EuNi2Ge2 (I4/mmm): calculated and measured properties

Lattice constant a. Calculations give 4.135 Å with DFT-PBE. Experiment gives 4.133 Å (CeAl2Ga2 type), 4.14 Å (CeGa2Al2 (BaAl4) type, X-ray diffraction) and 4.144 Å (ThCr2Si2-type tetragonal, 300 K, quoted from earlier experiment).

Lattice constant c. Calculations give 10.06 Å with DFT-PBE. Experiment gives 10.126 Å (CeAl2Ga2 type), 10.1 Å (CeGa2Al2 (BaAl4) type, X-ray diffraction) and 10.15 Å (ThCr2Si2-type tetragonal, 300 K, quoted from earlier experiment).